First-principles data

tetragonal KCaP (P4/nmm) was studied in PBE, where its V/N equals 31.7 Å³/atom.
Within PBE, cubic Rb2AgMoF6 (Fm-3m) is found to have a V/N of 18.4 Å³/atom.
cubic TiRuOsGe (F-43m) was studied in r²SCAN, where its V/N equals 13.9 Å³/atom.
Within r²SCAN, orthorhombic CaNiAl2H (Pmn2_1) (without spin polarization) is found to have a V/N of 16.0 Å³/atom.
Within r2SCAN+rVV10, orthorhombic Rb2CoO3 (Cmcm) is found to have a V/N of 19.4 Å³/atom.
Within PBE, triclinic ZnS2O7 (P-1) is found to have a V/N of 14.2 Å³/atom.
monoclinic Mg3SbAs (C2/c) was studied in r2SCAN+rVV10, where its V/N equals 25.6 Å³/atom.
Within r2SCAN+rVV10, triclinic K2CaCrCl6 (P-1) is found to have a V/N of 25.3 Å³/atom.
Within r²SCAN, rhombohedral MnCr3S6 (R3) is found to have a V/N of 17.4 Å³/atom.
Within r²SCAN, Ti4Fe3Ir (Im-3m) is found to have a V/N of 13.9 Å³/atom.
Within r2SCAN+U, monoclinic V2F5 (C2) is found to have a V/N of 12.1 Å³/atom.
tetragonal BaTiN2 (P4/nmm) was studied in r²SCAN, where its V/N equals 16.0 Å³/atom.
hexagonal AsTeCl (P6_3mc) was studied in vdW-DF-cx, where its V/N equals 26.4 Å³/atom.
Within PBE, rhombohedral K2Ni(OH)6 (R-3) is found to have a V/N of 10.1 Å³/atom.
orthorhombic ScPtCd2 (Cmcm) was studied in r²SCAN, where its V/N equals 20.0 Å³/atom.
V4Se5S4I4 (P4/nmm) was studied in r2SCAN+D4, where its V/N equals 29.6 Å³/atom.
Within r²SCAN, rhombohedral YRuCdH6 (R3m) is found to have a V/N of 9.6 Å³/atom.
CoGeO3 (C2/c) was studied in r2SCAN+U, where its V/N equals 11.1 Å³/atom. Experiment gives CoGeO3 (C2/c) a volume of 11.11 Å³/atom (diffraction).
FeCoRhSi (F-43m) was studied in r²SCAN, where its V/N equals 12.2 Å³/atom.
Within r²SCAN, monoclinic TlSnS2 (C2/m) is found to have a V/N of 25.2 Å³/atom.
Na2Au3Cd14 (R-3m) was studied in PBE, where its V/N equals 22.9 Å³/atom.
tetragonal Pd8Zn (I4/mmm) was studied in r²SCAN, where its V/N equals 14.7 Å³/atom.
Within r2SCAN+U+rVV10, WOCl3 (C2) is found to have a V/N of 25.4 Å³/atom.
orthorhombic K2PtP2 (Cmcm) was studied in PBE, where its V/N equals 27.3 Å³/atom.